Computed values

| Formula | Space group | Method | Result | experimental value |
|---|---|---|---|---|
| AlB2-type VB2 | P6/mmm | r²SCAN | unit-cell parameter a 2.986 Å; length of lattice vector c 3.012 Å; D_calc 5.181 g/cm3; mean distance to the closest neighbouring atom 1.912 Å; average distance from V to its 12 nearest neighbors 2.289 Å | a = 3.001, c = 3.061 Å (AlB2 type), density 5.1 g/cm³ (hexagonal, theoretical density) |
| CaAgBi | P63mc | r²SCAN | unit-cell parameter a 4.850 Å; length of lattice vector c 7.834 Å; D_calc 7.426 g/cm3; mean distance to the closest neighbouring atom 2.989 Å; shortest interatomic distance 2.913 Å | a = 4.802, c = 7.826 Å (powder XRD) |